Experiment gives K2ReF6 (P-3m1) a highest zone-centre phonon of 624 cm⁻¹ (295 K, Raman spectroscopy).
Task: estimate the r2SCAN result for K2ReF6 (potassium hexafluororhenate(IV)) (space group P-3m1, no. 164) (remark: without LO-TO splitting).
Answer: highest optical phonon frequency at Γ 617 cm^-1

Q: What does r2SCAN give for Zr2SbP (space group P63/mmc) (remark: without LO-TO splitting)?
A: The highest optical phonon frequency at Γ is 369 cm^-1.

Q: What does r2SCAN give for ScGaAl2S6 (space group C2/c) (remark: without LO-TO splitting)?
A: The highest optical phonon frequency at Γ is 476 cm^-1.

Task: estimate the r2SCAN+U+rVV10 result for MnZrF6 (manganese hexafluorozirconate) (space group C2/m, no. 12) (remark: has imaginary modes; without LO-TO splitting).
Answer: highest optical phonon frequency at Γ 600 cm^-1

Task: estimate the r2SCAN+U result for mullite-type GdMn2O5 (remark: without LO-TO splitting).
Answer: highest optical phonon frequency at Γ 690 cm^-1

Task: estimate the r2SCAN result for Ag2MnSnS4 (space group I-4) (remark: without LO-TO splitting).
Answer: highest optical phonon frequency at Γ 337 cm^-1

Q: What does r2SCAN give for K2Sn(OH)6 (potassium stannate trihydrate) (space group R-3, no. 148) (remark: without LO-TO splitting)?
A: The highest optical phonon frequency at Γ is 3521 cm^-1.

Task: estimate the r2SCAN+rVV10 result for Mn(SCN)2 (manganese(II) thiocyanate) (space group C2/m, no. 12) (remark: without LO-TO splitting).
Answer: highest optical phonon frequency at Γ 2141 cm^-1

Task: estimate the r2SCAN result for Sr2RhRuO6 (space group R-3, no. 148) (remark: without LO-TO splitting).
Answer: highest optical phonon frequency at Γ 704 cm^-1

Experimentally, InTaO4 (P2/c) has a highest zone-centre phonon of 829 cm⁻¹ (powder, Raman scattering).
Task: estimate the r2SCAN result for InTaO4 (indium tantalate) (space group Cmmm, no. 65) (remark: has imaginary modes; without LO-TO splitting).
Answer: highest optical phonon frequency at Γ 812 cm^-1

Task: estimate the r2SCAN result for LaScF6 (space group Fm-3m) (remark: without LO-TO splitting).
Answer: highest optical phonon frequency at Γ 593 cm^-1

Task: estimate the r2SCAN result for Sc2Ti2O7 (space group C2/m) (remark: without LO-TO splitting).
Answer: highest optical phonon frequency at Γ 886 cm^-1

Q: What does r2SCAN+U+rVV10 give for Fe(CO3)(O2) (space group P1, no. 1) (remark: without LO-TO splitting)?
A: The highest optical phonon frequency at Γ is 1481 cm^-1.

Experimentally, CsI (Pm-3m) has a highest zone-centre phonon of 63.71 cm⁻¹ (measured phonon dispersion).
Q: What does r2SCAN+rVV10 give for CsI (space group Fm-3m) (remark: without LO-TO splitting)?
A: The highest optical phonon frequency at Γ is 69 cm^-1.

Task: estimate the r2SCAN result for PbBiO(PO4) (space group P-1) (remark: without LO-TO splitting).
Answer: highest optical phonon frequency at Γ 1018 cm^-1

Q: What does r2SCAN+rVV10 give for Ca3Se2S (space group Immm) (remark: without LO-TO splitting)?
A: The highest optical phonon frequency at Γ is 235 cm^-1.